Crystal & Symmetry & System & Method & Result & experimental value \\
\hline
SnSi3Ge4 & Cm & +0.8% equibiaxial strain in (001) & GFN1-xTB (tight binding) & volume 24.3 Å³/atom & - \\
WReS2Se2 & Pm & +4.5% biaxial strain in the (001) plane & DFT (LDA) & energy relative to the unstrained cell 39.30 meV/atom; mean in-plane stress, positive in tension 7.565 GPa & - \\
HfZr & P-6m2 & -1.5% biaxial strain in the (0001) plane & DFT (LDA) & density of states within about 0.2 eV of the Fermi level 1.044 states/eV per atom; mean Fermi velocity 3.111 10⁵ m/s & - \\
RbKRe4As4 & C2/m & +1% equibiaxial strain in (010) & DFT-PBE & density of states within about 0.2 eV of the Fermi level 0.495 states/eV per atom & - \\
Cr3GaN & Pm-3m & on the lattice of Co3GaN & WC & density of states within about 0.2 eV of the Fermi level 0.929 states/eV per atom; largest spin moment on one atom 0.000 μB & - \\
AgInBi & Imm2 & uniaxially strained by +1% along [010] & r²SCAN+rVV10 & computed band gap 0.00 eV & - \\
cobalt monoaluminide & P2_13 & - & PET-MAD-S 1.6 (machine-learned potential) & volume 11.8 Å³/atom & - \\
Li2PtGa & F-43m & -1.5% equibiaxial strain in (110) & SevenNet-l3i5 (machine-learned potential) & volume 13.7 Å³/atom & unstrained Li2PtGa (F-43m): volume = 13.97 Å³/atom (diffraction) \\
Ga4SiO8 & C2/m & - & DFT-PBEsol & mean electron mass 0.29 m_e & - \\
zirconium(IV) silicate & F-43m & - & DFT-PBE & volume 23.8 Å³/atom & ZrSiO4 (I41/amd): volume = 10.86 Å³/atom (diffraction) \\
Al3InN4 & P63mc & +1% biaxial strain in the (0001) plane & HSE06@PBE & computed band gap 3.83 eV & - \\
Co3Ni3Cd2C2 & P4mm & - & DFT-r2SCAN & net moment 0.44 μB/atom & - \\